InGa3N3As in Cm, monoclinic, +3% biaxial strain in the (010) plane / DFT-r2SCAN / volume per atom: 15.3 Å³ per atom
PtAgCu2 intermetallic in Fm-3m, cubic / DFT-PBEsol / lattice constant a: 6.006 angstrom / mass density: 13.19 g/cm^3 / mean nearest-neighbour distance: 2.601 angstrom
BaCaAg2As2 in P-3m1, +2% biaxial strain in the (11-20) plane, other dimensions held / BEEF-vdW (remark: without LO-TO splitting) / highest phonon wavenumber at q = 0 (without LO–TO splitting): 170 cm-1
TaIrGe in F-43m / PET-OMAD-S (machine-learned potential) / isotropic shear modulus μ (Hill approximation): 49.81 GPa / Young's modulus (Voigt–Reuss–Hill average): 139.3 GPa / elastic stiffness constant C11: 271.2 GPa / elastic stiffness constant C12: 206.1 GPa / elastic stiffness constant C44: 66.24 GPa / Poisson's ratio νH in the Hill approximation: 0.398
calcium titanium oxide (CaTiO3) in R-3, rhombohedral / rigid-ion Morse (force field) / volume per atom: 12.4 Å³ per atom; vs experiment: CaTiO3 (Pnma): volume = 11.18 Å³/atom (298 K, diffraction)
NbNi3 in Pm-3m / DFT-PBEsol (remark: without LO-TO splitting) / highest phonon wavenumber at q = 0 (without LO–TO splitting): 246 cm-1
Sn4F4I3Br in Cm, monoclinic / r²SCAN+rVV10 / average distance from the Sn site to its first coordination shell: 2.144 angstrom
magnesium mercury zinc sulfide (MgHgZn2S4) in R3m, rhombohedral, -2.4% biaxial strain in the (0001) plane / DFT-HSE06 / volume per atom: 21.4 Å³ per atom